When Gd2V2O7 in Fd-3m is calculated with r2SCAN+U (remark: has imaginary modes; without LO-TO splitting), the top zone-centre optical mode is 724 1/cm.
When orthorhombic Ba₂NbWN₅ in Cmc2₁, #36 is calculated with r2SCAN (remark: without LO-TO splitting), the top zone-centre optical mode is 947 1/cm.
We ran r2SCAN+rVV10 on orthorhombic BaAuScSe₃ in Cmcm, #63 (remark: has imaginary modes; without LO-TO splitting) and found that its top zone-centre optical mode is 229 1/cm.
When tetragonal CaCuO₂ in P4/mmm, #123 is calculated with r2SCAN (remark: without LO-TO splitting), the top zone-centre optical mode is 602 1/cm. Experiment gives CaCuO2 (infinite-layer, P4/mmm) a highest zone-centre phonon of 573 cm⁻¹ (film, 300 K, infrared reflectivity).
We ran r2SCAN+rVV10 on tetragonal CuRuO₄ in I4₁/a, #88 (remark: has imaginary modes; without LO-TO splitting) and found that its top zone-centre optical mode is 802 1/cm.
We ran r2SCAN on monoclinic Ag₂ZrF₇ in C2/c, #15 (remark: without LO-TO splitting) and found that its top zone-centre optical mode is 530 1/cm.
We ran r2SCAN+U on Cu2MnTeO6 in R3 (remark: has imaginary modes; without LO-TO splitting) and found that its top zone-centre optical mode is 637 1/cm.
When monoclinic aluminum phosphate (AlPO₄) in C2, #5 is calculated with r2SCAN (remark: without LO-TO splitting), the top zone-centre optical mode is 1260 1/cm.
When α-PbO2-type germanium dioxide is calculated with r2SCAN (remark: without LO-TO splitting), the top zone-centre optical mode is 821 1/cm. In the lab, GeO2 (rutile, P42/mnm) shows a highest zone-centre phonon of 870 cm⁻¹ (B2g Raman).
We ran r2SCAN on hexagonal LiSrP in P6₃/mmc, #194 (remark: without LO-TO splitting) and found that its top zone-centre optical mode is 409 1/cm.
When triclinic TiTaV₂O₆ in P1, #1 is calculated with r2SCAN+U (remark: without LO-TO splitting), the top zone-centre optical mode is 702 1/cm.
When monoclinic ordered Mg₀.₂₅Zn₀.₇₅S in Pm, #6 is calculated with r2SCAN (remark: without LO-TO splitting), the top zone-centre optical mode is 370 1/cm.
When Mg3ZnO4 in P-43m is calculated with r2SCAN (remark: without LO-TO splitting), the top zone-centre optical mode is 547 1/cm.
When cubic CaY₂S₄ in Fd3̄m, #227 is calculated with r2SCAN+rVV10 (remark: without LO-TO splitting), the top zone-centre optical mode is 329 1/cm.
We ran r2SCAN+rVV10 on monoclinic AgInSeS in Cc, #9 (remark: without LO-TO splitting) and found that its top zone-centre optical mode is 319 1/cm.
When hexagonal ammonium hexafluorosilicate ((NH₄)₂SiF₆) in P6₃mc, #186 is calculated with r2SCAN+rVV10 (remark: has imaginary modes; without LO-TO splitting), the top zone-centre optical mode is 3523 1/cm.
When rhombohedral GaVMo₃S₈ in R3m, #160 is calculated with r2SCAN (remark: has imaginary modes; without LO-TO splitting), the top zone-centre optical mode is 482 1/cm.
We ran r2SCAN on cubic Sr₂BiScO₆ in Fm3̄m, #225 (remark: has imaginary modes; without LO-TO splitting) and found that its top zone-centre optical mode is 781 1/cm.
When hexagonal NbFe₆Ge₆ in P6/mmm, #191 is calculated with r2SCAN (remark: without LO-TO splitting), the top zone-centre optical mode is 337 1/cm.
When triclinic FeOF₃ in P1̄, #2 is calculated with r2SCAN+U+rVV10 (remark: without LO-TO splitting), the top zone-centre optical mode is 1611 1/cm.
When CsEuSiS4 in P212121 is calculated with r2SCAN+rVV10 (remark: without LO-TO splitting), the top zone-centre optical mode is 539 1/cm.
We ran r2SCAN on tetragonal niobium nitride (NbN) in I4₁md, #109 (remark: without LO-TO splitting) and found that its top zone-centre optical mode is 585 1/cm.
We ran r2SCAN+rVV10 on Hf(SO4)2·4H2O in Fddd (remark: without LO-TO splitting) and found that its top zone-centre optical mode is 3464 1/cm.
We ran r2SCAN on monoclinic magnesium niobate (MgNb₂O₆) in P2₁/c, #14 (remark: without LO-TO splitting) and found that its top zone-centre optical mode is 865 1/cm. In the lab, MgNb2O6 (Pbcn) shows a highest zone-centre phonon of 906.8 cm⁻¹ (powder, doped, Raman).